Simulation summary

According to PBE, the (010) surface of Co4Pd [Immm] (5.3 Å film) has a density of states within about 0.2 eV of the Fermi level of 1.444 states/eV per atom, a spin polarisation near the Fermi level of -77.12 % and a largest spin moment on one atom of 1.906 μB. At the LDA level, 3R-MoSSe [R3m] shows a calculated widest gap near the Fermi level of 0.605 eV and a calculated gap between filled and empty levels of 0.605 eV. Experiment gives MoSSe (Janus 1H monolayer, P3m1) an optical gap of 1.75 eV (monolayer, 77 K, photoluminescence). According to revPBE+D3(BJ), a (0001) slab of InC [P63/mmc, #194] (12.5 Å film) has a density of states within about 0.2 eV of the Fermi level of 0.349 states/eV per atom. According to r2SCAN, the Sb_{S} defect (site 1 of 4) in Zn3S2Se [Cm, #8] (8.33% Sb) has a calculated widest gap near the Fermi level of 1.361 eV and a calculated gap between filled and empty levels of 0.250 eV. At the PBEsol level, a (010) slab of FeCoNi [Imm2, #44] (8.8 Å film) shows a density of states within about 0.2 eV of the Fermi level of 1.142 states/eV per atom, a spin polarisation near the Fermi level of -71.77 % and a largest spin moment on one atom of 2.844 μB. According to PBE+D3(BJ), a (110) slab of CsCl-type CsBr [Pm-3m, #221] (6.0 Å film) has an ionization energy of 5.22 eV. As measured, CsBr (Pm-3m) has an ionisation energy of 7.29 eV (photoelectric threshold). According to PBE, SnPbZrTiO6 [Imm2, #44] (remark: doubtful: it includes the strain energy of another functional's geometry) has an energy of formation of -2.35 eV/atom. At the rVV10 level, a nanosheet of ZrPtSb2Br2 [Pm, #6] (1 layer) shows a calculated band gap of 0.00 eV. At the r2SCAN level, the I_{Te} defect in HgTe [P3221, #154] (under +2.25% of biaxial strain in the (0001) plane, 1 in 12) (remark: doubtful) shows a substitution energy of 0.17 eV. At the GFN1-xTB (tight binding) level, Ge shows a density of states within about 0.4 eV of the Fermi level of 0.061 states/eV per atom, a shear modulus (Hill average) of 33.08 GPa, a Young's modulus (Hill average) of 85.65 GPa, an elastic constant C11 of 104.2 GPa, an elastic constant C12 of 52.02 GPa and an elastic constant C44 of 38.78 GPa. As measured, it has a shear modulus of 56.6 GPa (diamond, isotropic polycrystal average), a Young's modulus of 131.6 GPa (isotropic aggregate from single-crystal elastic constants), a C11 of 129.2 GPa (single crystal, 293 K, ultrasonic), a C12 of 48.3 GPa (diamond, 300 K) and a C44 of 66.7 GPa (cubic, single crystal). At the PBE0@PBE level, the (111) surface of C [Fd-3m] (4.1 Å film, hydrogen-capped) shows an electron affinity of 0.55 eV. At the PW91 level, a (10-10) slab of In5AlN6 [P31m, #157] (10.4 Å film) shows an electron affinity of 4.73 eV. According to HSE06@PBE, InAlN2 [R3m, #160] has a calculated band gap of 1.90 eV. As measured, Al0.5In0.5N (alloy, wurtzite, P63mc) has an optical gap of 2.56 eV (film, sputtered on sapphire, degenerate n-type 10^20-10^21 cm-3, Burstein-Moss shifted). According to r2SCAN, Sn substituting for Sb (site 2 of 2) in Ga2AsSb [R3m] (1 in 8) (remark: doubtful) has a substitution energy of 0.70 eV. According to LDA, a (10-10) slab of NiAl [R-3m, #166] (8.7 Å film) has a work function of 4.62 eV. Experimentally, NiAl (CsCl structure (B2), Pm-3m) has a work function of 4.81 eV ((110) face, photoemission low-energy cutoff). At the PBE level, a (010) slab of Pb4SnS3Te2 [I4mm, #107] (12.5 Å film) shows an electron affinity of 3.48 eV. According to MACE-MPA-0 (machine-learned potential), MgCdZn2O4 [Amm2, #38] has a shear modulus (Hill average) of 26.77 GPa, a Young's modulus (Hill average) of 73.51 GPa, a highest zone-centre vibration of the computed cell of 548.8 cm⁻¹ and an energy of mixing from MgZnO2 and CdZnO2 in the Cmmm structure of 16.45 meV/atom. According to rev-vdW-DF2, PdPtTe2 [P21/m, #11] has an energy of formation of -0.21 eV/atom. At the Stillinger-Weber (force field) level, ZnCdS2 [P-4m2] shows a volume of 22.2 Å³/atom. At the PBE level, the (100) surface of Ti3MoN2 [Imm2] (8.3 Å film) shows a calculated band gap of 0.00 eV. At the PET-MAD-S 1.6 (machine-learned potential) level, IrSbS [Pmn21] shows a volume of 19.5 Å³/atom. Experimentally, IrSbS (Pca21) has a volume of 18.23 Å³/atom (diffraction). According to PBE, LaMn2Ir2As12 [C2/m, #12] has a lattice constant a of 12.06 Å, a lattice constant b of 8.544 Å, a lattice constant c of 8.524 Å, a density of 8.186 g/cm³, a mean distance to the nearest neighbour of 2.448 Å and a β of the conventional cell of 134.9 °. At the HSE06@PBE level, Al2GaSe2S [Cm, #8] shows a calculated band gap of 1.89 eV. At the LDA level, a (110) slab of FePtNi2 [Pmmm, #47] (4.2 Å film) shows a work function of 5.48 eV. At the PBE level, a (11-20) slab of SnGe2SeTe2 [P3m1, #156] (6.3 Å film) shows a mean distance to the nearest neighbour of 2.673 Å, a distance between the film's outermost nuclei of 4.204 Å and a shortest distance between two atoms of 2.564 Å. According to PBEsol, a (001) slab of KNaTe [Pnma, #62] (14.1 Å film) has an electron affinity of 1.78 eV. According to revPBE, a (110) slab of CdTe (13.9 Å film) has an electron affinity of 3.76 eV. As measured, CdTe (cubic, F-43m) has an electron affinity of 4.28 eV. According to LAK, the neutral V_{Ba} defect in BaSrTi2O6 [P4mm, #99] (40-atom cell, from the pure elements) (remark: doubtful: it includes the strain energy of another functional's geometry) has a defect formation energy of 9.23 eV. According to PBEsol+D3, a (001) slab of rock salt ZnO (10.8 Å film) has a calculated smallest direct gap of 2.585 eV. In the lab, bulk ZnO (wurtzite, P63mc) shows a band gap of 3.2 eV. According to PBE, a (010) slab of Ni2GeSi [Pmc21, #26] (11.5 Å film) has a mean distance to the nearest neighbour of 2.305 Å, a distance between the film's outermost nuclei of 9.990 Å and a shortest distance between two atoms of 2.232 Å. According to r²SCAN+D3(BJ), W2Mo2Te3SSe4 [Pm, #6] has a density of 8.106 g/cm³, a mean distance to the nearest neighbour of 2.543 Å, a lattice constant a of 5.814 Å, a lattice constant b of 3.368 Å, a lattice constant c of 13.50 Å and a β of the conventional cell of 90.20 °. According to LDA, K5CuSb2 [R-3m, #166] (under +1.2% of biaxial strain in the (0001) plane (on the ordered crystal's own axes)) has a calculated widest gap near the Fermi level of 0.726 eV and a calculated gap between filled and empty levels of 0.726 eV.